First-principles data

| Compound | Space group | Case | Theory | Result | expt. |
|---|---|---|---|---|---|
| CuMnTi₂ | P4/mmm, tetragonal | double counting: fixed, kelvin: 600 | PBEsol+DMFT at 600 K with a fixed double counting, paramagnetic | band gap of the paramagnetic state from DMFT 0.0 eV; DFT+DMFT mass enhancement factor 1.2; Sommerfeld parameter γ per f.u. in dynamical mean-field theory (DMFT) 9.1 mJ/(mol K²); maximum single-axis long-lived local moment of the paramagnetic phase from DMFT 0.1 μB; largest equal-time local moment ⟨m_z²⟩^(1/2) from dynamical mean-field theory (DMFT) 1.82 μB | - |
| CsPaO3 | P63/mmc | - | r²SCAN | volume per atom 20.2 Å³ per atom | - |
| yellow-phase rubidium tin triiodide | Pnma, orthorhombic | - | r²SCAN+rVV10 | computed band gap 2.20 eV | - |
| SrCrHO2 | Pmma | - | PBE | magnetic moment 0.00 μ_B/atom | - |
| WCrGaO₆ | P4₂nm, tetragonal | - | r²SCAN+U | heat of formation -2.23 eV atom⁻¹ | - |
| SiO₅S | I2₁2₁2₁, orthorhombic | - | HSE06 | computed band gap 7.29 eV | - |
| LuHBr2 | Immm | - | HSE06 | computed band gap 4.02 eV | - |
| BaPtO2 | Cmcm | - | HSE06 | volume per atom 19.3 Å³ per atom | - |
| potassium lanthanum tetrafluoride | I4₁/amd, tetragonal | - | PBE | magnetic moment 0.00 μ_B/atom | - |
| BiAu3I6 | P-1 | - | r²SCAN+rVV10 | energy relative to competing phases 25 meV/atom | - |
| dizirconium silicide | I4/mcm, tetragonal | - | r²SCAN | volume per atom 19.4 Å³ per atom | volume 19.29 Å³/atom (diffraction) |
| La₂CsI₅ | C2/m, monoclinic | - | HSE06 | computed band gap 0.00 eV | - |